First-principles data

Crystal, Symmetry, Method, Result, measured
YAu8, "I4/mmm, tetragonal", DFT (r2SCAN), magnetization M 0.00 μB/atom, -
vanadium(II) oxide, "R-3m, rhombohedral", r2SCAN+U, calculated minimum direct band gap 2.38 eV, -
CeNi6In3, "P6/mmm, hexagonal", DFT (PBE), maximum on-site magnetic moment 0.30 μB; saturation magnetisation μ_0M_s 0.02 T; spin polarization ratio at the Fermi energy (absolute value) 26 %; energy change from FM to the most stable non-FM ordering 0.0 meV per magnetic atom, -
BiAuTe2, "Pnma, orthorhombic", r2SCAN+rVV10, calculated density 8.56 g/cm³; formation energy ΔEcp relative to the most competing phases 92 meV per atom; cohesive energy per atom 2.94 eV atom⁻¹, -
Na2CaPbO4, P2/c, DFT (r2SCAN), cell volume per atom 13.4 Å³/atom, -
Mg2RuH6, "Fm-3m, cubic", r2SCAN+rVV10, magnetization M 0.00 μB/atom, -
Ca2CrO3, "Immm, orthorhombic", r2SCAN+U, maximum on-site magnetic moment 2.68 μB; saturation magnetisation μ_0M_s 0.00 T; energy change from FM to the most stable non-FM ordering -318 meV per magnetic atom, -
Pa8Ni6In, R-3, hybrid DFT (HSE06), heat of formation -0.26 eV atom⁻¹, -
Ti4Fe2SiP2, "Amm2, orthorhombic", DFT (PBE), magnetization M 0.00 μB/atom, -
PdBrCl, "I-4, tetragonal", r2SCAN+rVV10, heat of formation -0.56 eV atom⁻¹, -
Tl2PtS2, Pbam, r2SCAN+rVV10, G 10.9 GPa; E 30.4 GPa, -
YPt2In, "P63/mmc, hexagonal", DFT (PBE), heat of formation -0.96 eV atom⁻¹, -
Ca2YFe2N5, "Immm, orthorhombic", DFT (r2SCAN), cell volume per atom 12.6 Å³/atom, -
Ca2MnWO6, "R3, rhombohedral", r2SCAN+U, maximum on-site magnetic moment 4.13 μB; saturation magnetisation μ_0M_s 0.00 T; energy change from FM to the most stable non-FM ordering -5 meV per magnetic atom, "Ca2MnWO6 (P21/c): ordered moment 4.91 μB (for Mn, 1.9 K, neutron powder diffraction)"
Rb3TaTe5, "P-62m, hexagonal", r2SCAN+rVV10, calculated density 5.50 g/cm³; cohesive energy per atom 3.44 eV atom⁻¹; DOS at EF 0.459 per eV per atom, -
Tl3TaS4, "Pmn21, orthorhombic", DFT (r2SCAN), cell volume per atom 32.8 Å³/atom, Tl3TaS4 (I-43m): volume 28.20 Å³/atom (diffraction)